Simulation summary

V<sub>6</sub>C<sub>3</sub>N in R3, No. 146, cell parameters taken from Ta<sub>6</sub>C<sub>3</sub>N by PBEsol → density of states N(E) averaged over approximately E<sub>F</sub> ± 0.2 eV 0.878 states/eV per atom
Nb2Ta2CN2 in Imm2 by PBEsol → θ<sub>D</sub> from elastic constants 538.6 K
Al6P5As in P-4m2 by GFN1-xTB (tight binding) → polycrystalline shear modulus in the Voigt-Reuss-Hill approximation 36.15 GPa, polycrystalline Young's modulus (Hill) 92.42 GPa, second-order elastic constant C<sub>11</sub> 125.2 GPa, second-order elastic constant C<sub>12</sub> 29.56 GPa, second-order elastic constant C<sub>13</sub> 53.52 GPa, second-order elastic constant C<sub>33</sub> 101.3 GPa
CaSnO2S in P4mm by SevenNet-l3i5 (machine-learned potential) → second-order elastic constant C<sub>44</sub> 20.57 GPa, ν (Hill average) 0.310, longitudinal sound speed in the polycrystalline material 5.392 km/s, transverse acoustic velocity v<sub>T</sub> in polycrystalline form 2.828 km/s, θ<sub>D</sub> from elastic constants 361.7 K
AgAlSe<sub>2</sub> in P-4m2, No. 115 by HSE06 → formation enthalpy -0.73 eV atom⁻¹
body-centered cubic Mo, ε_[110] = +0.5%, uniaxial by PBEsol → mean atomic volume 15.3 Å3/atom [experiment: unstrained Mo (Im-3m): volume 15.57 Å³/atom (diffraction)]
MoIrPt8 in P4/m by WC (remark: doubtful: it includes the strain energy of another functional's geometry) → formation enthalpy -0.14 eV atom⁻¹
K2NaAuF6 in Fm-3m by SCAN (remark: doubtful: it includes the strain energy of another functional's geometry) → formation enthalpy -2.23 eV atom⁻¹
CuGe<sub>2</sub>P<sub>3</sub> in Imm2, No. 44 by PBEsol → formation enthalpy -0.10 eV atom⁻¹
CaCu<sub>2</sub>O<sub>4</sub> in Pmna, No. 53 by r2SCAN (remark: doubtful) → hole effective mass m<sub>h</sub>* harmonically averaged over directions 2.651 mₑ
LiSr2BiO in P4/mmm by PBEsol+D3(BJ) → min. optical phonon freq. at Γ (imag. as negative) 60.49 1/cm
scheelite HfGeO<sub>4</sub>, ε_[100] = +1.2%, uniaxial by PET-OMat-S (machine-learned potential) → strain energy 1.415 meV/atom, σ (uniaxial, tension positive) 3.655 GPa
ReVS₃Se in P3m1 by rVV10 → mean atomic volume 18.1 Å3/atom
ZnCdHgO<sub>3</sub> in P1, No. 1 by MACE-MPA-0+D3(BJ) (machine-learned potential) → formation enthalpy -1.01 eV atom⁻¹
LiTaRuSi in F-43m, No. 216 by WC → conduction-band effective mass 0.34 mₑ
AlInGa4P4Sb2 in P1 by vdW-DF-C09 → excess enthalpy over a mechanical mixture of Cm InGa<sub>2</sub>P<sub>2</sub>Sb and Cm AlGa<sub>2</sub>P<sub>2</sub>Sb 1.925 meV/atom